Calculated properties

Crystal; Space group; Case; Method; Remark; Result; experiment
MgPtAs; F-43m; (110) surface, 8.6 Å film; PET-OMat-S (machine-learned potential); -; E_surf 0.79 J m-2; -
(10-10)-oriented HfPdIn surface; P-62m; 6.6-Å-thick slab; PBEsol; -; DOS within ~0.2 eV of E_F 1.014 states/eV per atom; -
CdPo; F-43m; neutral Cd_{Po} defect, 32-atom supercell; HSE06; -; "theoretical largest eigenvalue gap in the neighborhood of the Fermi level 0.585 eV; maximum local spin moment 0.000 μB"; -
RbNiBr3; P63/mmc; (10-10) surface, 18.8 Å film; SevenNet-l3i5 (machine-learned potential); not the ground state; E_surf 0.06 J m-2; -
K7NbAs4; Pmn21; Rb substituting for K (3-fold site), 1 in 14; PBEsol; -; "theoretical largest eigenvalue gap in the neighborhood of the Fermi level 1.263 eV; theoretical gap between the highest occupied and lowest unoccupied levels 1.263 eV"; undoped K7NbAs4 (Pmn21): band gap = 1.8 eV
MgZrCo; Cmcm; neutral Va_{Co} defect, pure-element reservoirs, 36-atom supercell; PBEsol; -; formation energy E_f 1.20 eV; -
Ba3CrN3; P63/m; C substituting for N, 1 in 12; HSE06; -; substitutional energy 2.31 eV; -
(11-20)-oriented ZnMoN2 surface; P6_3/mmc; 5.8-Å-thick slab; SG4; -; E_vac − E_VBM 3.85 eV; -
Lu2ScAlO6; C2/m; neutral Lu-on-Al antisite, 40-atom cell; HSE06; -; "theoretical largest eigenvalue gap in the neighborhood of the Fermi level 5.249 eV; theoretical gap between the highest occupied and lowest unoccupied levels 5.249 eV"; -
BeLa3AlS7; P6_3; Te_{S} defect (site 1 of 3), 1-in-28 replacement; PBEsol; -; substitutional energy 1.70 eV; -
Ti12CO3N2; Cmm2; -; MACE-MPA-0 (machine-learned potential); -; cell volume per atom 12.4 Å³/atom; -
MgAu2O4; C2/c; neutral Mg vacancy, 28-atom cell; DD-r²SCANH; -; "theoretical largest eigenvalue gap in the neighborhood of the Fermi level 1.560 eV; theoretical gap between the highest occupied and lowest unoccupied levels 1.267 eV; net spin magnetization integrated over the cell 2 μB; maximum local spin moment 0.692 μB"; -
GaB3N3P; P3m1; -; GLLB-SC; -; hole eff. mass (directional harmonic avg.) 0.353 m0; -
Hf5Ti3C2N4; P1; -; PBEsol; -; theoretical band gap E_g 0.00 eV; -
CdSe; Fm-3m; W substituting for Cd, 1 in 16; r2SCAN; doubtful: a missing or small moment may come from starting with too little spin, or none; mean distance between the dopant and its 6 nearest neighbours 2.594 Å; -
Ge3Si; P3; Sb substituting for Si (site 1 of 3), 11.1% Sb; PBEsol; -; theoretical gap between the highest occupied and lowest unoccupied levels 0.000 eV; -
scheelite-type BaWO4; I4_1/a; Ir_{W} defect, 1-in-4 replacement; HSE06; doubtful: it includes the strain energy of another functional's geometry; substitutional energy 8.68 eV; -
Sc4NbCo5; P4/mmm; -; PET-OMat-S (machine-learned potential); without LO-TO splitting; ω_max(Γ) 299 cm^-1; -
LiO; P4_2/mnm; neutral Va_{O} defect, Li-rich environment, 32 atoms per supercell; r2SCAN; -; formation energy E_f -2.27 eV; -
MoP2; Cmc2_1; As_{Mo} defect, doped with 12.5% arsenic; N12; -; DOS within ~0.4 eV of E_F 0.231 states/eV per atom; -
(010)-oriented CaLaAgTe3 surface; P2_1/m; 10.8-Å-thick slab; HSE06; doubtful: it includes the strain energy of another functional's geometry; E_surf 0.63 J m-2; -
Ca2Pd6Si; R-3m; -; PET-OMat-S (machine-learned potential); doubtful; E_form -0.75 eV atom⁻¹; -
PbTi2O5; Pmmn; (100) surface, 9.3 Å film; HSE06; -; theoretical band gap E_g 4.07 eV; -
VIn4; Im-3m; -; r2SCAN; -; cell volume per atom 25.3 Å³/atom; -